DFT results

## SrCaPt2O6 (C2/m)
HSE06 results
computed E_g: 2.91 eV

## NaCl3 (R-3m), +1% uniaxial strain along [1-100], other dimensions held
DSH results
computed E_g: 5.38 eV

## Sr2Bi2O7 (C2/m), same cell size and shape as Sr2V2O7
sX-LDA results
computed E_g: 2.44 eV

## tricobalt phosphide (I-4)
HSE06 results
computed E_g: 0.00 eV

## TaIrGe (P-42m)
HSE06 results
computed E_g: 0.00 eV
measured: TaIrGe (cubic half-Heusler (LiAlSi-type), F-43m): band gap 1.64 eV (ceramic, 300 K, UV-vis diffuse reflectance)

## Ir3Co (I4/mmm)
HSE12s results
computed E_g: 0.00 eV

## FePd2Ni (P2/m), at 12 GPa
vdW-DF-C09 results
computed E_g: 0.00 eV

## In2HfBr2I4 (C2/m), +3% (100) biaxial strain, out-of-plane dimension fixed
HSE12s results
computed E_g: 2.82 eV

## MgCd2Zn3S6 (P3m1), (11-20) biaxial strain, ε = +2%
PBEsol results
computed E_g: 1.21 eV

## Cs6O2ClBr (Cmmm)
HSE06 results
computed E_g: 1.71 eV

## SrCaO2 (R-3m), (0001) biaxial strain, ε = -1%
r2SCAN+D3(BJ) results
computed E_g: 3.94 eV

## PbBPO5 (P3121), at 6 GPa
HSE06 results
computed E_g: 6.21 eV

## NiAgAl3 (Cm)
LDA results
computed E_g: 0.00 eV

## Au8Ag (I4/mmm), uniaxial strain ∥ [110]: +1%
SCAN+rVV10 results
computed E_g: 0.00 eV

## Pb2ScBiO6 (R-3), uniaxial strain ∥ [0001]: +1.5%
HSE06 results
computed E_g: 2.78 eV

## ditungsten nitride (P4_2/mnm)
HSE06 results
computed E_g: 0.00 eV

## Rb2K2ZnP2 (R-3m), uniaxial strain ∥ [1-100]: +2.4%
SCAN results
computed E_g: 1.09 eV

## C7H3F2N (P2_1/m), under an applied pressure of 4 GPa
GW (G0W0 from PBE) results
computed E_g: 5.28 eV

## CH4N2Se (Pmc21), on the lattice of CH4N2S
B3PW91 results
remark: doubtful: a control may not isolate what it is meant to, or may not be quite as described
computed E_g: 4.32 eV

## Sc4Sb2PSe (P4/mmm)
r2SCAN+SOC results
computed E_g: 0.00 eV

## SnSiO4 (Cc), +3% shear, axes [001] and [010]
PBEsol results
computed E_g: 2.99 eV

## yttrium antimonide (Pm-3m), same cell size and shape as LaSb
vdW-DF-cx results
computed E_g: 0.00 eV

## Ni2BrCl3 (P1), ordered P1 structure with 36% unlike-atom pairs
B3LYP results
computed E_g: 2.55 eV

## ZrTiSe4 (P2/m)
optPBE-vdW results
computed E_g: 0.00 eV

## Pb2CdSnSe2S2 (Pm), +1.6% biaxial strain in the (100) plane, other dimensions held
HSE06 results
computed E_g: 0.42 eV

## CsMg3ZnPAs2 (Pmm2), (010) biaxial strain, ε = -1.5%
r2SCAN+rVV10 results
computed E_g: 1.25 eV

## B2 IrAl (Pm-3m), (111) biaxial strain, ε = +0.75%
PBEsol results
computed E_g: 0.00 eV

## Si2CGe (Pmc2_1), (100) biaxial strain, ε = -1.5%
HSE06 results
computed E_g: 0.00 eV

## Ir4B (R-3m), same cell size and shape as Pt4B
SCAN+rVV10 results
computed E_g: 0.00 eV

## C6H6S4 (P2_1)
HSE06+D3 results
computed E_g: 2.32 eV

## TlInSe (C2/m), +1.5% biaxial strain in the (001) plane, other dimensions held
TM results
computed E_g: 0.00 eV

## C12H16CdN2O8 (C2/m), under an applied pressure of 6 GPa
DSH results
computed E_g: 5.79 eV